DFT results

DFT-HSE06 run on Cu2MnSnS4 [Fmm2] finished: net spin moment = 0.00 μB/atom; vs experiment: Cu2MnSnS4 (I-42m): saturation moment per atom = 0.5875 μB (in a saturating field, 1.4 K, vibrating-sample magnetometry)
DFT-PBEsol run on Mn4Fe2GeSi [No. 115] (remark: doubtful) finished: net spin moment = 0.51 μB/atom
DFT-r2SCAN run on Fe2CoNiB4 [No. 6], Amm2 order finished: net spin moment = 0.26 μB/atom
LDA+SOC run on PdCo2Pt5Ni2 [No. 10], -2% uniaxial strain along [100] finished: net spin moment = 0.61 μB/atom
DFT-PBEsol run on UAuSb2 [P4/nmm] (remark: not the ground state) finished: net spin moment = 0.59 μB/atom; vs experiment: saturation moment per atom = 0.2 μB (1.9 K, spontaneous magnetization)
HSE12 run on Mg2Sc3MnS8 [No. 166] finished: net spin moment = 0.29 μB/atom
DFT-PBEsol run on Fe3Co2Pd [No. 164] finished: net spin moment = 2.01 μB/atom
DFT-PBEsol run on CmPd3 [No. 221], +1.5% uniaxial strain along [110] finished: net spin moment = 0.00 μB/atom
DFT-r2SCAN run on Mn2RuAuSb2 [P-4m2], +3% uniaxial strain along [110], other dimensions held finished: net spin moment = 1.31 μB/atom
DFT-PBEsol run on Co2FeAl4 [No. 107] finished: net spin moment = 0.40 μB/atom
rSCAN run on Rb4MoS4 [No. 215] finished: net spin moment = 0.22 μB/atom
rev-vdW-DF2 run on V3ZrS3Se5 [No. 8] finished: net spin moment = 0.20 μB/atom
DFT (LDA) run on C6H18Cr2N12 [R-3], at 2 GPa finished: net spin moment = 0.16 μB/atom
TM run on D019 MoCo3 [No. 194] finished: net spin moment = 0.30 μB/atom
DFT-r2SCAN run on Sr3Mo2Se7 [No. 139] finished: net spin moment = 0.33 μB/atom
DFT (LDA) run on EuCuSF [P4/nmm], -1% uniaxial strain along [001] finished: net spin moment = 1.75 μB/atom
rev-vdW-DF2 run on TiCo4Ni [No. 216] finished: net spin moment = 0.86 μB/atom
DFT-r2SCAN run on caesium hexafluoroosmate(V) [No. 166], +1% uniaxial strain along [1-100], other dimensions held finished: net spin moment = 0.38 μB/atom
PBEsol+U+SOC run on GdVO3 [No. 221], on the lattice of PrVO3 (remark: doubtful) finished: net spin moment = 1.51 μB/atom
v2-sregTM run on Cs2NaMnH6 [No. 164], +3% biaxial strain in the (0001) plane finished: net spin moment = 0.20 μB/atom
DFT-PBEsol run on MgMnH6 [No. 149] (remark: not the ground state) finished: net spin moment = 0.38 μB/atom
DFT-HSE06 run on Rh2CoPtAl4 [No. 166], +1% biaxial strain in the (0001) plane finished: net spin moment = 0.23 μB/atom
LAK run on TiV2NbO8 [No. 10], at 7.5 GPa finished: net spin moment = 0.25 μB/atom
DFT (LDA) run on Mn2CoS2O4 [No. 8], +1.6% uniaxial strain along [010] finished: net spin moment = 0.57 μB/atom